DFT results

Task: estimate the DFT-HSE06 result for a (10-10) film of Ti6Bi2P (about 12 Å thick (on the ordered crystal's own axes), with Zr for the outermost Ti).
Answer: computed band gap E$_{g}$ 0.00 eV

Task: estimate the DFT-r2SCAN result for Sb substituting for Se (site 2 of 2) in a sheet of Mo4S5Se2Te (1 in 8).
Answer: energy of substitution 2.12 eV

Task: estimate the PET-MAD-S 1.6 (machine-learned potential) result for Al$_{2}$BP$_{2}$As (P3m1, no. 156) (remark: without LO-TO splitting).
Answer: maximum zone-center phonon frequency (no LO-TO splitting) 690 cm⁻¹

Task: estimate the DFT-r2SCAN result for CrMn2Co (P4/mmm) (remark: doubtful: it includes the strain energy of another functional's geometry).
Answer: ΔE$_{f}$ -0.10 eV atom⁻¹

Q: What does DFT-r2SCAN give for CuAg3Bi2O8 (P-1)?
A: The cell volume per atom is 13.0 Å³/atom.

Q: What does r2SCAN+D3(BJ) give for a two-dimensional structure of Zr$_{3}$TiSe$_{2}$Te$_{6}$ (P2/m, no. 10) (2 ML)?
A: The mean nearest-neighbor separation is 2.762 Å, the height difference Δz between the highest and lowest atoms is 10.40 Å and the average spacing between adjacent layers is 6.665 Å.

Task: estimate the DFT-r2SCAN result for a Sb dopant on a Se site (site 1 of 2) in YSc$_{2}$In$_{3}$Se$_{6}$ (C2/m, no. 12) (1/18 substitution).
Answer: a-axis length 6.951 Å, unit-cell edge length b 12.05 Å, lattice parameter c 7.970 Å, average nearest-neighbor distance at the 6-coordinate dopant site 3.009 Å and relative change in volume per atom 0.209 %

Task: estimate the HLE17 result for Fe$_{8}$RuSi$_{15}$ (I4mm, no. 107).
Answer: electronic density of states near the Fermi level (within about 0.4 eV) 0.427 states/eV per atom

Task: estimate the DFT-r2SCAN result for K substituting for Cs in CsCaAt3 (P63/mmc) (1 in 6) (remark: doubtful: a reported test of magnetic order or of stability may not show what is said of it).
Answer: energy of substitution 0.62 eV

Task: estimate the HISS result for a Si dopant on a Ga site (next to 7 Ga, 6 Ni and 1 Sc) in ScNi$_{5}$Ga$_{7}$ (Imm2, no. 44) (14.3% Si-doped) (remark: doubtful: the average over energy may be far from the value at the Fermi level itself, and can even change the other way).
Answer: electronic density of states near the Fermi level (within about 0.4 eV) 0.297 states/eV per atom

Q: What does DFT-PBEsol give for a P dopant on a Sb site (site 6 of 8) in In$_{3}$AlSb$_{4}$ (Cm, no. 8) (1/16 substitution) (remark: doubtful: it relaxed to a cell whose proportions differ from the given one's by over 8%)?
A: The computed E$_{gap}$ (HOMO-LUMO) is 0.000 eV.

Task: estimate the rVV10 result for the CaHOF (100) surface (Pmn2$_{1}$, no. 31) (10.6 Å thick).
Answer: electron affinity χ 1.95 eV

Task: estimate the DFT-r2SCAN result for Au substituting for Ru in RuRhPt2Al4 (P4mm) (1 in 4).
Answer: energy of substitution 1.55 eV

Task: estimate the HSEsol+SOC result for BaAu$_{3}$Si (I4mm, no. 107).
Answer: electronic density of states near the Fermi level (within about 0.2 eV) 0.336 states/eV per atom

Q: What does DFT-r2SCAN give for Ta2Ru5Co (P4/mmm)?
A: The electronic density of states near the Fermi level (within about 0.4 eV) is 1.089 states/eV per atom.

Task: estimate the HSE12 result for VNbCSn (P$\bar{6}$m2, no. 187).
Answer: electronic density of states near the Fermi level (within about 0.2 eV) 0.389 states/eV per atom

Task: estimate the DFT-PBEsol result for the HgZn$_{2}$Se$_{3}$ (010) surface (Cc, no. 9) (12.3 Å thick).
Answer: computed minimum direct band gap 1.048 eV

Task: estimate the DFT-PBEsol result for the Mn$_{5}$Rh (10$\bar{1}$0) surface (P$\bar{6}$2m, no. 189) (7.5 Å thick) (remark: doubtful).
Answer: magnetization M 1.07 Bohr magnetons per atom

Q: What does DFT-HSE06 give for the neutral Ni vacancy in Ni$_{3}$Bi$_{2}$Se$_{2}$ (I2$_{1}$3, no. 199) (28-atom supercell, referenced to the pure elements) (remark: doubtful: it includes the strain energy of another functional's geometry)?
A: The ΔE$_{f}$ is 0.75 eV.

Q: What does DFT-r2SCAN give for the AuCu$_{2}$Zn (110) surface (Pmm2, no. 25) (6.5 Å thick)?
A: The surface energy per unit area is 1.14 J/m².

Q: What does DFT-r2SCAN give for the trititanium aluminide (10$\bar{1}$0) surface (P6$_{3}$/mmc, no. 194) (19.7 Å thick)?
A: The mean nearest-neighbor separation is 2.785 Å, the film thickness measured between the outermost atomic centers is 18.04 Å and the separation of the closest pair of atoms is 2.717 Å.

Q: What does DFT-HSE06 give for the Hf$_{2}$TiO$_{6}$ (001) surface (P4$_{2}$/mnm, no. 136) (14.0 Å thick)?
A: The electron affinity χ is 1.50 eV.

Task: estimate the DFT-PBEsol result for CuAg$_{5}$Sn$_{2}$Sb$_{2}$ (Pm, no. 6).
Answer: computed band gap E$_{g}$ 0.00 eV

Task: estimate the DFT-r2SCAN result for a Cl dopant on a Se site (site 1 of 3) in Cd$_{3}$Hg$_{2}$Se$_{5}$ (Imm2, no. 44) (20% Cl-doped).
Answer: a-axis length 4.363 Å, unit-cell edge length b 22.07 Å, lattice parameter c 6.281 Å, average nearest-neighbor distance at the 4-coordinate dopant site 2.854 Å and relative change in volume per atom 3.806 %

Task: estimate the DFT-HSE06 result for the SrLaNiO$_{4}$ (100) surface (I4mm, no. 107) (5.7 Å thick).
Answer: magnetization M 0.14 Bohr magnetons per atom

Task: estimate the HSE06+D3(BJ) result for a neutral Ti-on-Pt antisite in TiPt2S2Se4 (P-3m1) (36-atom cell) (remark: doubtful: the average over energy may be far from the value at the Fermi level itself, and can even change the other way).
Answer: electronic density of states near the Fermi level (within about 0.4 eV) 0.192 states/eV per atom

Q: What does BEEF-vdW give for YZr$_{3}$Cu$_{2}$ (P4mm, no. 99)?
A: The cell volume per atom is 20.8 Å³/atom.

Q: What does r2SCAN-L give for BaPt$_{2}$AsSb (P2$_{1}$/m, no. 11)?
A: The computed band gap E$_{g}$ is 0.00 eV.

Task: estimate the DFT-r2SCAN result for the VFe$_{2}$Pt$_{2}$ (110) surface (C2/m, no. 12) (9.5 Å thick) (remark: doubtful).
Answer: magnetization M 0.83 Bohr magnetons per atom

Task: estimate the DFT-PBEsol result for S substituting for O in Ba2Mn2As2O (C2/m) (1 in 4).
Answer: net μ$_{spin}$ per cell 0.000 μ_B and maximum local spin moment 3.231 μ_B

Experiment gives Cu3P2O8 (P-1) an ordered moment of 0.68 μB (for Cu).
Task: estimate the r2SCAN+D3(BJ) result for Cu$_{3}$P$_{2}$O$_{8}$ (R3, no. 146) (remark: not the ground state).
Answer: maximum local spin moment 0.700 μ_B

Q: What does r2SCAN+rVV10 give for Te substituting for Se (site 3 of 4) in GeSb4Se7 (P-3m1) (1 in 28)?
A: The energy of substitution is 0.22 eV.